DFT results

Within HSE06+D3(BJ), monoclinic C14H8Se2 in P2_1/c, monoclinic (-1% biaxial strain parallel to (100)) is found to have a computed band gap of 3.10 eV.
trigonal CdZnS2 in P3m1, trigonal was studied in HSE06@PBE, where its computed band gap equals 2.31 eV.
tetragonal MoCo3Pt4 in I4/mmm, tetragonal was studied in LAK, where its volume equals 14.5 Å³ per atom.
Within r2SCAN+rVV10, orthorhombic Ge3C in Imm2, orthorhombic is found to have a volume of 16.9 Å³ per atom.
Within MACE-MPA-0 (machine-learned potential), PdPtCu2O4 in P2/m is found to have a lowest optical phonon at the zone centre (negative if imaginary) of 55.43 cm⁻¹.
hexagonal BaGe3O4 in P-62c, hexagonal (+0.8% biaxial strain parallel to (10-10)) was studied in GW (G0W0 from HSE06), where its computed band gap equals 3.75 eV.
trigonal Zn3HfRh8 in P3m1, trigonal was studied in HSE, where its volume equals 15.2 Å³ per atom.
tetragonal Sr4CaCd in P4/mmm, tetragonal was studied in r²SCAN, where its bulk modulus equals 16 GPa.
cubic YbZn in Pm-3m, cubic (lattice fixed to that of YbPt) was studied in r²SCAN (remark: doubtful), where its mean Fermi velocity equals 2.704 10⁵ m/s.
Within LDA, rhombohedral Mg4Pd3Cd in R-3m, rhombohedral is found to have a density of states within about 0.2 eV of the Fermi level of 0.358 states/eV per atom.
hexagonal Hf2RuAl3 in P6_3/mmc, hexagonal (uniaxially strained by +1.2% along [11-20]) was studied in GGA-PBEsol, where its computed band gap equals 0.00 eV.
AgAlTe2 in I-42d was studied in PET-OMat-S (machine-learned potential), where its volume equals 31.5 Å³ per atom. When it is measured, the volume is 29.31 Å³/atom (diffraction).